Calculated properties

formula & space group & case & method & calculated VBM–CBM gap [eV] & lab value \\
\hline
Fe$_{2}$Co$_{2}$SiGe & Pmn2$_{1}$ & - & PBEsol+DMFT & 0.00 & - \\
LiCaBi & Pnma & - & LDA & 0.49 & - \\
NbPd & - & thin film exposing the (101) face, ~9 Å thick ({111} of the parent cubic lattice) & HSEsol & 0.00 & - \\
Ca$_{6}$Si$_{2}$SO & C2/m & - & HSEsol & 1.12 & - \\
TiVRh$_{2}$ & P4/mmm & - & LDA & 0.00 & - \\
In$_{2}$Ga$_{3}$As$_{4}$Sb & Imm2 & - & mBJ & 0.75 & - \\
TiIrGe & P-6m2 & - & HSE06 & 0.00 & TiIrGe (Pnma): band gap 0 eV (a metal, no gap) \\
IrRh$_{2}$NiAl$_{4}$ & Amm2 & - & SOGGA & 0.00 & - \\
IrGe$_{4}$ & Ccce & (001) face, 5.7-Å-thick slab & r²SCAN+SOC & 0.00 & - \\
HfTaNbWC$_{4}$ & Cm & - & r2SCAN & 0.00 & - \\
NbRh4Al5 & P4/mmm & (110) surface, 8.3 Å film & HISS & 0.00 & - \\
RhNbO$_{4}$ & P2/c & (001) face, 12.8-Å-thick slab & HSE06 & 1.84 & - \\